First-principles data

[PBEsol] LiNa₂As in P6₃/mmc, No. 194 (remark: doubtful; without LO-TO splitting): highest optical phonon frequency at Γ = 325 1/cm
[PBEsol] Ag₂BaS₂ in I4/mmm, No. 139 (remark: without LO-TO splitting): highest optical phonon frequency at Γ = 267 1/cm
[HSE06] wurtzite ZnO, ε_biax = +1.2% in the (10-10) plane (remark: without LO-TO splitting): highest optical phonon frequency at Γ = 542 1/cm; vs measured: ZnO (P63mc): highest zone-centre phonon = 552 cm⁻¹ (the silent B1 mode, at 10 K, by inelastic neutron scattering, on a single crystal)
[HSE06] In5GaP4Sb2 in C222, +1% uniaxial strain along [010], other dimensions held (remark: without LO-TO splitting): highest optical phonon frequency at Γ = 328 1/cm
[SevenNet-l3i5 (machine-learned potential)] In2AlGaS4 in I-42m (remark: without LO-TO splitting): highest optical phonon frequency at Γ = 442 1/cm
[PBEsol0+SOC] PtS in P4₂/mmc, No. 131, -0.5% strain applied along the [100] axis (remark: without LO-TO splitting): highest optical phonon frequency at Γ = 495 1/cm
[r2SCAN] LaPbS₂F in P4/nmm, No. 129, constrained to the BaLaS₂F lattice (remark: without LO-TO splitting): highest optical phonon frequency at Γ = 345 1/cm
[r2SCAN] OsFrF₆ in R-3m, No. 166, ε_biax = +1% in the (10-10) plane (remark: without LO-TO splitting): highest optical phonon frequency at Γ = 675 1/cm